Calculated properties

Formula & Symmetry & System & experiment & Functional & Calculated width of the largest electronic gap close to EF [eV] & Calculated E_LUMO − E_HOMO [eV] \\
\hline
defect chalcopyrite HgGa2S4 & I-4 & Al substituting for Hg, 1 in 5 & undoped HgGa2S4 (I-4): band gap = 2.84 eV & LDA & 1.375 & 0.000 \\
B2PAs & P-4m2 & - & - & AM05 & 0.953 & 0.953 \\
InGaN2 & P3m1 & Si substituting for In (site 2 of 4), 25% Si & In0.5Ga0.5N (alloy, wurtzite, P63mc): band gap = 1.75 eV (film, 295 K, optical absorption) & r2SCAN & 0.314 & 0.000 \\
Mg6S5Se & P3m1 & As_{Se}, 1 in every 4 substituted & - & HSEsol & 2.138 & 0.000 \\